Simulation summary

formula	symmetry	case	functional	formation energy [eV per atom]	observed
Ga₂SiS₅	#122	-	r2SCAN+rVV10	-0.77	-
Ta₃Nb₂Ir₁₅	#166	-	r²SCAN	-0.72	-
V₃Mn₄Ga	#229	-	BEEF-vdW	-0.23	-
InNb₃O₆	#2	-	r²SCAN	-2.44	-
antiperovskite Rb3AuO	Pm-3m	-	r²SCAN	-0.75	-
CuSe	#186	treated as non-magnetic	r2SCAN+rVV10	-0.16	CuSe (P63/mmc): formation enthalpy = -39.6 kJ/mol (at 298 K, by calorimetry)
MnInF₃	#221	-	r2SCAN+U	-2.46	-
RuSi2O6	P21	-	r²SCAN	-2.33	-